[hybrid DFT (HSE06)] silver bifluoride in P63/mmc, +0.8% equibiaxial strain in (0001): conduction-band effective mass = 0.59 m₀
[rMS-RPBEl] Ti2Fe3Al in P4/mmm, +3% uniaxial strain along [001]: D(E) averaged from about 0.2 eV below to about 0.2 eV above EF = 0.713 states/eV per atom, elastic strain energy = 9.523 meV/atom, uniaxial stress σ (positive in tension) = 8.990 GPa
[r²SCAN+rVV10] Ru2CoSb in Fm-3m, +3% equibiaxial strain in (111): D(E) averaged from about 0.2 eV below to about 0.2 eV above EF = 0.865 states/eV per atom, mean Fermi speed = 2.648 10⁵ m/s, spin polarisation in the vicinity of the Fermi level = -21.74 %, largest local spin magnetic moment μ_spin = 2.023 μB, orbital part of the moment on the most strongly magnetic element = 0.101 μB, elastic strain energy = 31.51 meV/atom
[DFT (PBEsol)] ordered MgMn2Se2Te0.5S0.5 in Cm: volume = 25.5 A^3/atom
[hybrid DFT (HSE06)] TaIr3Al2 in P63/mmc: formation energy = -0.93 eV atom⁻¹
[rVV10] C14H20MnN2O10 in P-1: isotropic shear modulus μ (Hill approximation) = 8.09 GPa, Hill-averaged Young's modulus = 21.45 GPa, largest local spin magnetic moment μ_spin = 4.353 μB, ν_VRH = 0.326
[DFT (r2SCAN)] SnCd2STeSe in Cmcm, at the lattice parameters of Pb2SnSTeSe: D(E) averaged from about 0.4 eV below to about 0.4 eV above EF = 0.188 states/eV per atom
[hybrid DFT (HSE06)] ordered Cd0.8Zn0.2O in R3m: calculated min. direct gap = 1.076 eV, median energy of optical excitations = 4.986 eV; vs experiment: Cd0.8Zn0.2O (alloy, Fm-3m): optical gap = 2.52 eV (film, Optical gap)
[SCAN] cadmium metaborate in Cccm: conduction-band effective mass = 0.50 m₀
[DFT-LDA] ordered Ba0.5Sr0.5Cl2 in P4/mmm (remark: doubtful): hole conductivity effective mass (directional harmonic mean) = 0.956 m₀
[DFT (r2SCAN)] FeLa2Ba in R-3m: D(E) averaged from about 0.2 eV below to about 0.2 eV above EF = 0.910 states/eV per atom, mean Fermi speed = 2.535 10⁵ m/s, elastic stiffness coefficient c11 = 28.71 GPa, elastic stiffness coefficient c12 = 21.61 GPa, elastic stiffness coefficient c13 = 14.75 GPa, elastic stiffness coefficient c33 = 23.93 GPa
[vdW-DF3-opt1] Ag5ZrMg4 in P4/mmm: calculated electronic band gap = 0.00 eV
[r²SCAN+D3(BJ)] C22H18Cl2N2Pd in P-1 (remark: without LO-TO splitting): highest-frequency Γ mode without LO–TO splitting = 3205 1/cm
[v2-sregTM] selenium dioxide in P212121, at 2 gigapascals: calculated electronic band gap = 3.70 eV
[r²SCAN0] C12H4Br4O2 in P21/c, at 2 GPa: calculated electronic band gap = 2.09 eV
[DFT (PBEsol)] Ba4AgAuO6 in Cmcm, at 20 GPa (remark: doubtful: the result may have an error that comes from the set-up or the analysis): conduction-band effective mass = 0.61 m₀
[r²SCAN+rVV10] P4SO6 in P21/c, at 1 gigapascals: calculated electronic band gap = 3.42 eV
[PBEsol+DMFT] ordered Zr0.5Ti0.5Se2 in P2/m, ε_[010] = -3%, uniaxial: highest long-lived on-site d-electron moment in the paramagnetic (PM) phase = 0.058 μB, largest instantaneous d-shell moment m_inst = 1.464 μB, mass enhancement factor = 1.069
[DFT (r2SCAN)] Y4CoCuPd in P2/m: D_calc = 6.131 g/cm^3, ⟨dNN⟩ = 2.918 Å, cell parameter a = 8.361 Å, b-axis length = 4.794 Å, cell length c = 8.411 Å, ∠(a, c) of the conventional cell = 110.1 deg
[hybrid DFT (HSE06)] AuBaGe3 in I4mm: calculated electronic band gap = 0.00 eV
[DFT (PBEsol)] PbAlAgTe4 in I-4: volume = 32.5 A^3/atom
[DFT (r2SCAN)] AuSr2LiO4 in P4/mmm, +2% equibiaxial strain in (001): conduction-band effective mass = 1.01 m₀
[DFT (r2SCAN)] Bi2Si2O7 in C2/m, -0.5% equibiaxial strain in (001): volume = 13.9 A^3/atom
[WC] NiRbCsBr5 in Imm2 (remark: doubtful: it includes the strain energy of another functional's geometry): formation energy = -1.28 eV atom⁻¹
[GLLB-SC] CuBS2 in I-42d: calculated electronic band gap = 3.10 eV; vs experiment: optical gap = 3.61 eV (at an unstated temperature, by diffuse reflectance, on a powder)
[r²SCAN+rVV10] ordered In0.75Al0.25P0.5Sb0.5 in P-4m2 (remark: doubtful: it includes the strain energy of another functional's geometry): formation energy = -0.28 eV atom⁻¹
[DFT (r2SCAN)] Cd3S2Te in Cc: volume = 28.4 A^3/atom
[MACE-MPA-0 (machine-learned potential)] ordered Hg0.8Mg0.2Se0.4Te0.6 in R3m: frequency of the lowest Γ-point optical mode (negative values denote imaginary frequencies) = 18.17 1/cm
[SOGGA] MgSn4Se5 in I4/m: elastic stiffness coefficient c44 = 14.33 GPa, ν_VRH = 0.289
[PBEsol+SOC] CuMo2Al3 in P4/mmm, at the lattice parameters of Ti3Mo2Cu: D(E) averaged from about 0.2 eV below to about 0.2 eV above EF = 0.859 states/eV per atom
[PET-OMat-S (machine-learned potential)] Mg3FeO4 in Cmmm (remark: not the ground state): volume = 9.9 A^3/atom
[MACE-MPA-0 (machine-learned potential)] BiNa2LaS4 in P2/m: K0 = 37 GPa